Simulation summary

Experimentally, unstrained HfGeO4 (I41/a) has a volume of 10.34 Å³/atom (diffraction). We ran GGA-PBEsol on HfGeO4 (Pmn21) (ε_biax = -1.6% in the (001) plane) and found that its volume is 17.6 Å³/atom. When a nanosheet of SnSe (under an in-plane biaxial strain of +2.4%) is calculated with DFT-LDA, the lowest optical phonon at the zone centre (negative if imaginary) is 45.37 cm⁻¹.